First-principles data

Formula  Space group  Case  Theory  Remark  Bulk modulus K [GPa]  lab value
chalcopyrite CuAlS₂  I4̄2d, tetragonal  -  DFT-LDA  -  96  bulk modulus = 99 GPa (chalcopyrite)
Pd₄AuCuSn₄ intermetallic  Pm, monoclinic  -  GGA-PBEsol  -  124  -
K₄Co₇O₁₆ (potassium cobalt oxide)  P2₁, monoclinic  -  r2SCAN meta-GGA  -  80  -
NbMo₂Pt₂Ga₆ intermetallic  Cm, monoclinic  -  PET-OMat-S (machine-learned potential)  -  133  -
PtTa₂O₆ (platinum tantalum oxide)  P4₂/mnm, tetragonal  -  PET-OMat-S (machine-learned potential)  -  183  -
SnSe₂ (tin selenide)  R3̄m, rhombohedral  -  r²SCAN+D3(BJ)  -  31  -
PdCu₅ intermetallic  P6̄2m, hexagonal  -  PET-MAD-S 1.6 (machine-learned potential)  -  133  -
TaPt₃ intermetallic  Pmmn, orthorhombic  -  PET-OMat-S (machine-learned potential)  -  256  -
FeIr4Mg3  P4/mmm  -  GGA-PBEsol  -  178  -
Nb2Co2GaBi  I-42d  -  r2SCAN meta-GGA  -  163  -
ordered Ba₀.₅Sr₀.₅Zn  R3m, rhombohedral  -  r2SCAN meta-GGA  -  16  -
Ti₃NbZn₈ intermetallic  P3m1, trigonal  -  PET-OMat-S (machine-learned potential)  -  106  -
Al2 Fe1 Ir2 Mn1 Ta2  P4̄m2, tetragonal  -  r2SCAN meta-GGA  -  244  -
Pt₅AuP (platinum gold phosphide)  P4/mmm, tetragonal  -  r2SCAN meta-GGA  -  232  -
TiAgZn₆ intermetallic  P4/mmm, tetragonal  -  PET-MAD-S 1.6 (machine-learned potential)  -  94  -
ZrGeO4  R-3m  -  rigid-ion Morse (force field)  -  284  ZrGeO4 (I41/a): bulk modulus = 238 GPa
CrPt₂Al intermetallic  P4/mmm, tetragonal  -  GGA-PBEsol  -  202  -
Hf1 N2 Si1 Zr4  P6̄m2, hexagonal  cell parameters taken from Ti₄HfSiN₂  GGA-PBEsol  -  311  -
Co2NiIn  P4/mmm  -  MACE-MPA-0 (machine-learned potential)  doubtful: it relaxed to a cell whose proportions differ from the given one's by over 8%  155  -
Rh₇Cd intermetallic  Fm3̄m, cubic  -  r2SCAN meta-GGA  -  245  -
Y₃FeIn₅ intermetallic  P6̄2m, hexagonal  -  MACE-MPA-0 (machine-learned potential)  not the ground state  62  -
Cu1 Ge1 O3  R3c, rhombohedral  -  MACE-MPA-0 (machine-learned potential)  -  177  Cu1 Ge1 O3 (Pmma): bulk modulus = 40 GPa (energy-dispersive synchrotron X-ray diffraction)
simple cubic P  -  -  r²SCAN+D3(BJ)  -  129  bulk modulus = 95 GPa (simple cubic, powder, high-pressure phase, extrapolated to zero pressure, diamond anvil XRD)
Cd1 Pb3 S2 Se2  R3m, rhombohedral  -  PET-OMAD-S (machine-learned potential)  -  55  -
GaAlBP3  Cm  on the lattice of GaAlBAs3  HSE06 hybrid DFT  -  60  -
EuMgAl₃ intermetallic  I4̄m2, tetragonal  -  GGA-PBEsol  -  56  -
ordered Mg₀.₂₅Zn₀.₇₅S₀.₅Se₀.₅  Pmm2, orthorhombic  -  PET-MAD-S 1.6 (machine-learned potential)  -  64  -
MgNi2Ga  Fm-3m  -  PET-OMat-S (machine-learned potential)  -  123  -
Ag2 Ba2 S2 Se1  C2/m, monoclinic  -  MACE-MPA-0+D3(BJ) (machine-learned potential)  -  39  -
Lu4 Sb1 Se3  I4/mmm, tetragonal  -  GGA-PBEsol  -  85  -
TiTaCo₄Ni₂ intermetallic  Pmm2, orthorhombic  -  GGA-PBEsol  -  234  -
La₂Hf₂O₇ (lanthanum hafnium oxide)  C2/m, monoclinic  -  GGA-PBEsol  -  108  -